[r2SCAN+rVV10] HfPb5O8 [P21212]: calculated band-gap energy = 1.69 eV
[r2SCAN] VCrC [P4/nmm]: calculated band-gap energy = 0.00 eV
[HSE06 with spin-orbit coupling] rock salt cadmium telluride [Fm-3m]: calculated band-gap energy = 0.00 eV; vs experiment: CdTe (cubic, F-43m): band gap 1.44 eV (direct)
[r2SCAN] CsK2CuGe4 [Pnma]: calculated band-gap energy = 0.51 eV
[HSE06+D3] AuF4 [Fdd2]: calculated band-gap energy = 2.01 eV
[r2SCAN+rVV10] InCu5Se4 [P21]: calculated band-gap energy = 0.00 eV
[HSE06] InCd2LiTe4 [I-42m]: calculated band-gap energy = 1.95 eV
[HSE06] Fe6SeO12 [R-3]: calculated band-gap energy = 3.07 eV
[r2SCAN+rVV10] sodium aluminate [P41212]: calculated band-gap energy = 4.40 eV
[HSE06] γ-lithium metaborate: calculated band-gap energy = 9.21 eV; vs experiment: LiBO2 (P21/c): optical gap 7.56 eV (vacuum-UV transmission cutoff)
[r2SCAN] CuSrAsF7 [P21/c]: calculated band-gap energy = 2.44 eV
[HSE06] Be3MgO4 [Pna21]: calculated band-gap energy = 7.69 eV